Computed values

compound & space group & case & theory & remark & calculated VBM–CBM gap [eV] & experiment \\
\hline
Cu$_2$Al$_2$Rh & P4/m, tetragonal & under biaxial strain of -1.5% in the (001) plane & mBEEF & doubtful: it relaxed to a cell whose proportions differ from the given one's by over 8% & 0.00 & - \\
Ni$_2$Sc$_7$Te$_2$ & Imm2, orthorhombic & +3% [100] uniaxial strain, lateral dimensions fixed & DFT (PBEsol) & - & 0.00 & - \\
Li$_7$Pt & Fm$\bar{3}$m, cubic & using the PtAg$_7$ cell parameters & DFT (PBEsol) & - & 0.00 & - \\
AuAg$_2$K$_3$As$_2$ & C2/m, monoclinic & under biaxial strain of -2.4% in the (001) plane & hybrid DFT (HSE06) & - & 1.38 & - \\
CdLaCsTe$_3$ & Cmcm, orthorhombic & - & CAM-B3LYP & - & 5.21 & - \\
Mo$_2$Ba$_6$N$_6$O & R$\bar{3}$, rhombohedral & - & MS-PBEl & - & 0.95 & - \\
MnK$_2$CsO$_4$ & I$\bar{4}$2m, tetragonal & - & optB86b-vdW+U+SOC & - & 2.22 & - \\
ZnHg$_3$S$_2$Se$_2$ & Cmm2, orthorhombic & -3% [100] uniaxial strain, lateral dimensions fixed & hybrid DFT (HSE06) & - & 0.66 & - \\
TaGa$_2$PO$_8$ & Cmmm, orthorhombic & at p = 6 GPa & hybrid DFT (HSE06) & - & 3.15 & - \\
Mg$_3$LiKO$_4$ & Cm, monoclinic & - & DFT (r2SCAN) & - & 4.17 & - \\
Sc$_2$AsTe & R$\bar{3}$m, rhombohedral & +3% [11$\bar{2}$0] uniaxial strain, lateral dimensions fixed & r²SCAN+SOC & - & 0.00 & - \\
Co$_2$WTi$_3$Ge$_3$ & Amm2, orthorhombic & - & DFT (PBEsol) & - & 0.00 & - \\
Cu$_3$CoNi$_4$O$_8$ & R$\bar{3}$m, rhombohedral & using the Pd$_4$CoCu$_3$O$_8$ cell parameters & hybrid DFT (HSE06) & doubtful & 0.00 & - \\
Ba$_3$P$_2$O$_2$S$_6$ & P$\bar{3}$m1, trigonal & - & evGW0@r²SCAN & - & 4.08 & - \\
YNiGe2 & Cmcm & +3% biaxial strain in the (010) plane & hybrid DFT (HSE06) & - & 0.00 & - \\
NbSc$_2$LiO$_6$ & R3, rhombohedral & - & DFT (r2SCAN) & - & 4.26 & - \\
Lu$_2$C$_2$N$_4$O & C2/c, monoclinic & under biaxial strain of -0.5% in the (001) plane & HLE16 & - & 4.40 & - \\
Al$_3$InN$_2$As$_2$ & Cmm2, orthorhombic & - & DFT (PBEsol) & - & 0.00 & - \\
scheelite-type ScVO4 & I41/a & - & DFT (r2SCAN) & - & 2.73 & ScVO4 (I41/amd): optical gap = 3.49 eV (77 K, lowest band of the luminescence excitation spectrum) \\
ReMoTiSe$_6$ & Cm, monoclinic & under biaxial strain of -2.4% in the (010) plane & vdW-DF3-opt1 & - & 0.00 & - \\
HgZn$_7$Se$_7$Te & P3m1, trigonal & -1% uniaxial deformation along [0001] & hybrid DFT (HSE06) & - & 1.19 & - \\
TaAl$_2$C$_2$ & C2/c, monoclinic & - & hybrid DFT (HSE06) & - & 0.00 & - \\
Ca2HgC3N6 & C2/m & on the lattice of Cd2HgC3N6 & DD-r²SCANH & - & 3.68 & - \\
CdPb$_5$SeTe$_5$ & P3m1, trigonal & under biaxial strain of -2.4% in the (0001) plane & HSE03 & - & 0.58 & - \\
YHCl$_2$ & P6$_3$/mmc, hexagonal & - & DD-RSH-CAM & - & 6.61 & - \\
Zn$_6$STe$_5$ & P3m1, trigonal & under biaxial strain of -1.5% in the (10$\bar{1}$0) plane & GW (G₀W₀@PBEsol) & - & 1.29 & - \\
Ag$_3$La$_3$Sb$_4$ & I$\bar{4}$3d, cubic & - & GW (G₀W₀@HSE06) & - & 0.98 & - \\
AuRu$_2$Y$_3$ & P4/mmm, tetragonal & - & hybrid DFT (HSE06) & - & 0.00 & - \\
Al$_4$CuAg$_2$ & R$\bar{3}$m, rhombohedral & using the Ni$_2$CuAl$_4$ cell parameters & DFT (r2SCAN) & - & 0.00 & - \\
tellurium tetraiodide & I4$_1$/amd, tetragonal & +1.5% uniaxial deformation along [001] & PBE0@PBE & - & 3.08 & - \\
PbZrCa$_2$O$_6$ & P2$_1$/c, monoclinic & - & r²SCAN+rVV10 & - & 2.83 & - \\
C$_{12}$H$_{12}$S$_4$ & P2$_1$/c, monoclinic & at p = 4 GPa & HSE06+D3(BJ) & doubtful: the cell isn't fully relaxed & 1.93 & - \\